{"formula": "antimony(III,V) oxide (SbO₂)", "sg": "C2", "case": "(101) face", "xc": "r2SCAN meta-GGA", "valence band maximum below the vacuum level [eV]": 6.63}
{"formula": "MgThN₂ (magnesium thorium nitride)", "sg": "R-3m", "case": "(10-14) face", "xc": "r2SCAN meta-GGA", "valence band maximum below the vacuum level [eV]": 3.08}
{"formula": "Ag₃F₈ (silver fluoride)", "sg": "P2₁/c", "case": "(11-1) face", "xc": "r2SCAN meta-GGA", "valence band maximum below the vacuum level [eV]": 8.74}
{"formula": "Bi₃Br₁₀Cs₅F₄", "sg": "Fm-3m", "case": "(100) face", "xc": "r2SCAN meta-GGA", "valence band maximum below the vacuum level [eV]": 5.23}
{"formula": "As₃K₃Mn₂STi", "sg": "Cm", "case": "(010) face", "xc": "r²SCAN+rVV10", "valence band maximum below the vacuum level [eV]": 2.68}
{"formula": "GeSe2S", "sg": "P21/c", "case": "(100) surface", "xc": "r2SCAN meta-GGA", "valence band maximum below the vacuum level [eV]": 5.95}
{"formula": "potassium ferrite (KFeO₂)", "sg": "Pbca", "case": "(102) face", "xc": "r2SCAN meta-GGA", "valence band maximum below the vacuum level [eV]": 2.84}
{"formula": "CdAlSbSe", "sg": "Pca21", "case": "(010) surface", "xc": "r²SCAN+rVV10", "valence band maximum below the vacuum level [eV]": 5.08}
{"formula": "hematite (iron sesquioxide)", "case": "(01-12) face", "xc": "r²SCAN+U", "valence band maximum below the vacuum level [eV]": 6.10, "experiment": "Fe2O3 (hematite (alpha, corundum type), R-3c): ionisation energy 6.6 eV (film, photoelectron spectroscopy)"}
{"formula": "lithium metaborate (LiBO₂)", "sg": "Pna2₁", "case": "(010) face", "xc": "r2SCAN meta-GGA", "valence band maximum below the vacuum level [eV]": 6.84}
{"formula": "lithium scandate (LiScO₂)", "sg": "Pnma", "case": "(101) face", "xc": "r2SCAN meta-GGA", "valence band maximum below the vacuum level [eV]": 4.84}
{"formula": "BiHfIrPt₃Sb₃Sc₃", "sg": "R3m", "case": "(11-20) face", "xc": "r2SCAN meta-GGA", "valence band maximum below the vacuum level [eV]": 4.14}
{"formula": "O₆PbTeTi", "sg": "P-31c", "case": "(0001) face", "xc": "r2SCAN meta-GGA", "valence band maximum below the vacuum level [eV]": 6.04}
{"formula": "HgZn₄Se₅ (mercury zinc selenide)", "sg": "P2₁", "case": "(100) face", "xc": "r²SCAN+rVV10", "valence band maximum below the vacuum level [eV]": 5.91}
{"formula": "AlFMoO₄", "sg": "C2/c", "case": "(110) face", "xc": "r2SCAN meta-GGA", "valence band maximum below the vacuum level [eV]": 9.04}
{"formula": "germanium oxide (GeO₂)", "sg": "P2₁/c", "case": "(201) face", "xc": "r2SCAN meta-GGA", "valence band maximum below the vacuum level [eV]": 8.53}
{"formula": "Br₃Cl₃FeW", "sg": "Pmma", "case": "(011) face", "xc": "r²SCAN+U+rVV10", "valence band maximum below the vacuum level [eV]": 6.72}
{"formula": "NaCdAs (sodium cadmium arsenide)", "sg": "P4/nmm", "case": "(001) face", "xc": "r2SCAN meta-GGA", "valence band maximum below the vacuum level [eV]": 2.84}
{"formula": "double perovskite GeLa₂MgO₆", "case": "(10-14) face", "xc": "r2SCAN meta-GGA", "valence band maximum below the vacuum level [eV]": 6.32}
{"formula": "CsAu", "sg": "Fm-3m", "case": "(100) surface", "xc": "r2SCAN meta-GGA", "valence band maximum below the vacuum level [eV]": 4.72, "experiment": "CsAu (Pm-3m): ionisation energy 4 eV (photoemission threshold)"}
{"formula": "boric oxide (B₂O₃)", "sg": "Imm2", "case": "(010) face", "xc": "r2SCAN meta-GGA", "valence band maximum below the vacuum level [eV]": 8.25}
{"formula": "TlGaSe2", "sg": "C2/c", "case": "(110) surface", "xc": "r²SCAN+rVV10", "valence band maximum below the vacuum level [eV]": 4.71}
{"formula": "tetragonal sodium tetrahydroborate", "sg": "P4₂/nmc", "case": "(110) face", "xc": "r2SCAN meta-GGA", "valence band maximum below the vacuum level [eV]": 7.35}
{"formula": "La₅Ta₂O₁₂ (lanthanum tantalum oxide)", "sg": "C2/m", "case": "(11-2) face", "xc": "r2SCAN meta-GGA", "valence band maximum below the vacuum level [eV]": 2.33}
{"formula": "Ag₂GeHgTe₄", "sg": "I-42m", "case": "(001) face", "xc": "r²SCAN+D4", "valence band maximum below the vacuum level [eV]": 5.02}
{"formula": "palladium phosphide sulfide (PdPS)", "sg": "Pbcn", "case": "(100) face", "xc": "r²SCAN+rVV10", "valence band maximum below the vacuum level [eV]": 5.89}
{"formula": "Al3RhO6", "sg": "P21/c", "case": "(100) surface", "xc": "r²SCAN+rVV10", "valence band maximum below the vacuum level [eV]": 5.54}
{"formula": "AgBiS", "sg": "Pnma", "case": "(001) surface", "xc": "r²SCAN+rVV10", "valence band maximum below the vacuum level [eV]": 4.68}
{"formula": "BiLiPo₂", "sg": "R-3m", "case": "(0001) face", "xc": "r²SCAN+rVV10", "valence band maximum below the vacuum level [eV]": 4.23}
{"formula": "chalcopyrite GeSb₂Zn", "sg": "I-42d", "case": "(110) face", "xc": "r2SCAN meta-GGA", "valence band maximum below the vacuum level [eV]": 4.74}
{"formula": "AsGaSe", "sg": "Pbam", "case": "(100) face", "xc": "r2SCAN meta-GGA", "valence band maximum below the vacuum level [eV]": 5.65}
{"formula": "LiOH·H₂O", "sg": "C2/m", "case": "(110) face", "xc": "r²SCAN+rVV10", "valence band maximum below the vacuum level [eV]": 5.73}